| compound | symmetry | system | functional | result | measured |
|---|---|---|---|---|---|
| Ta3N5 | Cmcm | - | PBEsol, harmonic, on the crystal relaxed again in that | highest vibrational frequency at Γ including longitudinal-transverse optical splitting 935 cm^-1 | - |
| CeOs4P12 | Im-3 | - | HSE06 | spin contribution to the Ce magnetic moment 0.90 μB | - |
| zinc-blende aluminium arsenide | - | - | BEEF-vdW | unit-cell edge length a 5.741 Å | a = 5.66 Å (298 K) |
| Ti2AlC MAX phase | P63/mmc | - | SCAN | V/N 14 Å³ per atom | - |
| TaCl3 | C2/m | - | r²SCAN+rVV10 | magnetization M 0.0 μ_B/atom | - |
| BaLa$_2$In$_2$Se$_7$ | Pbam, #55 | - | vdW-DF-cx | computed minimum direct energy gap 0.62 eV | - |
| inverse spinel ferrous orthotitanate | Imma, #74 | - | BLYP | V/N 11 Å³ per atom | Fe2TiO4 (Fd-3m): volume = 11.14 Å³/atom (diffraction) |
| monoclinic gallium monotelluride | - | at the r2SCAN+rVV10 geometry | HISS | computed minimum direct energy gap 1.94 eV | band gap = 1.8 eV (layered, 0 K) |
| A15 Nb$_3$Pb | Pm$\bar{3}$n, #223 | - | HSE06 | V/N 19 Å³ per atom | volume = 18.30 Å³/atom (diffraction) |
| cubic tantalum(IV) carbide | - | - | rVV10 | V/N 11 Å³ per atom | volume = 11.04 Å³/atom (diffraction) |
| RuO2 | Pa-3 | - | r²SCAN+D3 | formation enthalpy -1.1 eV per atom | RuO2 (P42/mnm): formation enthalpy = -72.8 kcal/mol (298 K) |
| dicalcium cuprate (Ca$_2$CuO$_3$) | Immm, #71 | - | r²SCAN | V/N 12 Å³ per atom | volume = 12.56 Å³/atom (diffraction) |